| compound | space group | theory | remark | result | measured |
|---|---|---|---|---|---|
| Ba2N2Te | C2/c | HSE06 | - | calculated minimum vertical gap between the valence and conduction bands 1.40 eV; calculated band gap in the presence of spin-orbit coupling 1.32 eV | - |
| strontium calcium vanadium oxide SrCa2V2O8 | R-3m | r2SCAN | - | calculated minimum vertical gap between the valence and conduction bands 4.10 eV | - |
| PbFeO4 | P2/c | HSE06 | - | calculated minimum vertical gap between the valence and conduction bands 1.33 eV; calculated band gap in the presence of spin-orbit coupling 1.34 eV | - |
| cesium ytterbium magnesium arsenide Cs2YbMgAs2 | P-4m2 | r2SCAN+rVV10 | - | calculated minimum vertical gap between the valence and conduction bands 0.09 eV; calculated band gap in the presence of spin-orbit coupling 0.00 eV | - |
| C13H14FeO5 | P-1 | HSE06 | - | calculated minimum vertical gap between the valence and conduction bands 5.07 eV; calculated band gap in the presence of spin-orbit coupling 5.07 eV | - |
| barium lanthanum selenide BaLa2Se4 | Cmcm | HSE06 | - | calculated minimum vertical gap between the valence and conduction bands 2.16 eV; calculated band gap in the presence of spin-orbit coupling 1.92 eV | - |
| CuPdP2O7 | C2/c | HSE06 | - | calculated minimum vertical gap between the valence and conduction bands 3.29 eV | - |
| lithium molybdenum oxide LiMo2O4 | C2/c | HSE06 | - | calculated minimum vertical gap between the valence and conduction bands 1.54 eV | - |
| rubidium neptunium selenide Rb3NpSe4 | P2/c | HSE06 | - | calculated minimum vertical gap between the valence and conduction bands 1.07 eV | - |
| MnLiP4O12 | P1 | HSE06 | - | calculated minimum vertical gap between the valence and conduction bands 3.40 eV | - |
| ordered MnI1.5Cl0.5 | C2/m | HSE06 | - | calculated minimum vertical gap between the valence and conduction bands 3.44 eV; calculated band gap in the presence of spin-orbit coupling 3.34 eV | - |
| Ac6TeO12 | R-3 | HSE06 | - | calculated minimum vertical gap between the valence and conduction bands 4.24 eV; calculated band gap in the presence of spin-orbit coupling 4.02 eV; calculated lowest direct bandgap including spin-orbit interaction 4.15 eV | - |
| GaSm2SbO7 | Imma | HSE06 | 4f levels left out | calculated minimum vertical gap between the valence and conduction bands 4.17 eV; calculated band gap in the presence of spin-orbit coupling 4.17 eV; calculated lowest direct bandgap including spin-orbit interaction 4.17 eV | - |
| RbCsGeOS2 | C2/m | HSE06 | - | calculated minimum vertical gap between the valence and conduction bands 4.11 eV; calculated band gap in the presence of spin-orbit coupling 4.07 eV | - |
| lead cadmium telluride Pb4CdTe5 | I4/mmm | HSE06 | - | calculated minimum vertical gap between the valence and conduction bands 1.33 eV; calculated band gap in the presence of spin-orbit coupling 0.36 eV; calculated lowest direct bandgap including spin-orbit interaction 0.43 eV | - |
| cesium calcium manganese bromide CsCaMnBr5 | C2/c | HSE06 | - | calculated minimum vertical gap between the valence and conduction bands 5.30 eV | - |
| RuTlH2Cl8 | P-1 | HSE06 | - | calculated minimum vertical gap between the valence and conduction bands 2.03 eV | - |
| sodium aluminum fluoride Na2AlF5 | Cmcm | HSE06 | - | calculated minimum vertical gap between the valence and conduction bands 8.75 eV; calculated band gap in the presence of spin-orbit coupling 8.75 eV | - |
| copper hafnium selenide Cu4HfSe4 | I-42m | HSE06 | - | calculated minimum vertical gap between the valence and conduction bands 2.44 eV; calculated band gap in the presence of spin-orbit coupling 2.41 eV; calculated lowest direct bandgap including spin-orbit interaction 2.41 eV | - |
| mercury molybdenum oxide Hg2Mo5O16 | P2/c | HSE06 | - | calculated minimum vertical gap between the valence and conduction bands 3.35 eV; calculated band gap in the presence of spin-orbit coupling 3.22 eV; calculated lowest direct bandgap including spin-orbit interaction 3.35 eV | - |
| potassium iron chloride KFe2Cl6 | P-1 | HSE06 | - | calculated minimum vertical gap between the valence and conduction bands 1.78 eV | - |
| TeO3 | C2/m | HSE06 | - | calculated minimum vertical gap between the valence and conduction bands 4.13 eV; calculated band gap in the presence of spin-orbit coupling 3.94 eV; calculated lowest direct bandgap including spin-orbit interaction 4.14 eV | TeO3 (VF3-type rhombohedral (phase I, beta-TeO3), R-3c): band gap = 3.25 eV (powder) |
| CsFeC2O6 | R-3 | HSE06 | - | calculated minimum vertical gap between the valence and conduction bands 3.60 eV | - |
| cesium iron fluoride Cs3FeF6 | Fm-3m | r2SCAN+U | - | calculated minimum vertical gap between the valence and conduction bands 4.01 eV | - |
| Rb3Ca2Br7 | I4/mmm | r2SCAN+rVV10 | - | calculated minimum vertical gap between the valence and conduction bands 4.98 eV | - |
| Al2SrGe2O8 | C2/c | HSE06 | - | calculated minimum vertical gap between the valence and conduction bands 5.78 eV; calculated band gap in the presence of spin-orbit coupling 5.77 eV | - |
| barium plutonium oxide BaPu2O4 | Fd-3m | HSE06 | - | calculated minimum vertical gap between the valence and conduction bands 1.16 eV | - |
| In2Pb2Si2O9 | Pna2_1 | HSE06 | - | calculated minimum vertical gap between the valence and conduction bands 4.54 eV; calculated band gap in the presence of spin-orbit coupling 4.34 eV; calculated lowest direct bandgap including spin-orbit interaction 4.34 eV | - |
| LiAg2RuF8 | P2/m | HSE06 | - | calculated minimum vertical gap between the valence and conduction bands 0.19 eV | - |
| C8H11Cl3CuN4O3 | P-1 | HSE06 | - | calculated minimum vertical gap between the valence and conduction bands 3.21 eV | - |
| MnSeO3 | P2_1/c | HSE06 | - | calculated minimum vertical gap between the valence and conduction bands 4.83 eV | - |
| A-site-ordered perovskite V4Cu3AgO12 | - | HSE06 | - | calculated minimum vertical gap between the valence and conduction bands 1.24 eV | - |